Computed values

| Crystal | Symmetry | Case | Method | Remark | Result | expt. |
|---|---|---|---|---|---|---|
| Mo-Cu-Al compound Mo4CuAl3 | P3m1, #156 | - | DFT-HSE06 | - | volume 15.1 Å³/atom | - |
| Nb-V-Mo compound Nb4V3Mo2 | P-3m1, #164 | - | DFT-r2SCAN | without LO-TO splitting | highest zone-center phonon 253 cm-1 | - |
| C6MgN6O6Sr2 | R-3, #148 | - | RS-DDH | - | calculated smallest direct gap 7.038 eV | - |
| Ti-Cu compound Ti5Cu | P4/mmm, #123 | - | DFT-PBEsol | - | density of states within about 0.2 eV of the Fermi level 1.193 states/eV per atom; shear modulus (Hill average) 48.65 GPa; Young's modulus (Hill average) 128.9 GPa; elastic constant C11 193.3 GPa; elastic constant C12 66.17 GPa; elastic constant C13 107.4 GPa | - |
| SrNi2Si2 (strontium nickel silicide) | I4/mmm, #139 | (001) plane strained biaxially by -3.6%, remaining dimensions unchanged | DFT-PBEsol | - | lowest optical phonon at the zone centre (negative if imaginary) 156.5 cm⁻¹ | - |
| CdO2Se2Sr2Zn | Cm, #8 | - | DD-r2SCANH | - | calculated smallest direct gap 3.501 eV | - |
| Ba-Mg-Ag compound Ba2Mg3Ag | R-3m, #166 | - | HSE03+SOC | - | density of states within about 0.2 eV of the Fermi level 0.848 states/eV per atom | - |
| PtS2Se2Sn | P-3m1, #164 | (0001) in-plane biaxial strain of -1% | rev-vdW-DF2 | - | lowest optical phonon at the zone centre (negative if imaginary) 29.61 cm⁻¹ | - |
| SrSnTe2 (strontium tin telluride) | R-3m, #166 | - | PET-OMat-S (machine-learned potential) | - | volume 35.9 Å³/atom | - |
| CCsNO | R3m, #160 | - | DFT-PBEsol | - | bulk modulus 14 GPa | - |
| Be2S3TeZn2 | Cm, #8 | - | optPBE-vdW | - | formation energy -0.86 eV/atom | - |
| Cs2O4Te | I4/mmm, #139 | - | DFT-PBEsol | doubtful: it relaxed to a cell whose proportions differ from the given one's by over 8% | static dielectric constant 19.8 | - |
| Si7Sn | I-42m, #121 | - | PET-OMAD-S (machine-learned potential) | - | elastic constant C44 53.43 GPa; Poisson's ratio (Hill average) 0.273; Vickers hardness (empirical estimate) 6.402 GPa; longitudinal speed of sound in a polycrystal 6.684 km/s; transverse speed of sound in a polycrystal 3.732 km/s; elastic Debye temperature 444.9 K | - |
| LaAlO3 | Imma | - | DFT-HSE06 | - | calculated band gap 5.22 eV | LaAlO3 (amorphous): band gap 5.6 eV |
| RbLiSe (rubidium lithium selenide) | P4/nmm, #129 | lattice parameters set to KLiSe values | DFT (LDA) | - | calculated band gap 2.76 eV | - |
| Cu2Ga2Se3Te | C2 | +1.2% shear strain between [100] and [010] | DFT-PBEsol | - | lowest optical phonon at the zone centre (negative if imaginary) 60.06 cm⁻¹ | - |
| wurtzite SZn | P6_3mc, #186 | +1.5% [1-100] uniaxial strain | SCAN0 | - | calculated band gap 4.37 eV | unstrained SZn (P63mc): band gap 3.87 eV |
| Sr-Ag-In compound SrAgIn | Imm2, #44 | (001) in-plane biaxial strain of -2.25% | MVS | - | density of states within about 0.2 eV of the Fermi level 0.539 states/eV per atom | - |
| Ba2Ge (barium germanide) | Fm-3m, #225 | - | DFT-PBEsol | - | shear modulus (Hill average) 10.22 GPa; Young's modulus (Hill average) 26.64 GPa; elastic constant C11 46.44 GPa; elastic constant C12 10.70 GPa; elastic constant C44 6.90 GPa; Poisson's ratio (Hill average) 0.304 | - |
| Sr3CaO4 | Cmmm | - | DFT-r2SCAN | without LO-TO splitting | highest zone-center phonon 464 cm-1 | - |
| PbAgO2 (lead silver oxide) | P4/mmm, #123 | - | DFT-PBEsol | - | elastic constant C13 56.34 GPa; elastic constant C33 120.1 GPa; elastic constant C44 20.53 GPa; Poisson's ratio (Hill average) 0.340; longitudinal speed of sound in a polycrystal 4.121 km/s; transverse speed of sound in a polycrystal 2.031 km/s | - |
| CdZn3Se4 (cadmium zinc selenide) | P3m1, #156 | lattice parameters set to CdZn3S4 values | HISS+SOC | - | calculated smallest direct gap 2.646 eV | CdZn3Se4 (alloy, F-43m): band gap 2.46 eV (film, 15 K, photoluminescence) |
| RbK2I3 (rubidium potassium iodide) | P-3m1, #164 | - | evGW@r2SCAN | - | calculated band gap 7.04 eV | - |
| RbAuS2 (rubidium gold sulfide) | Pmmm, #47 | - | DFT-r2SCAN | - | formation energy -0.69 eV/atom | - |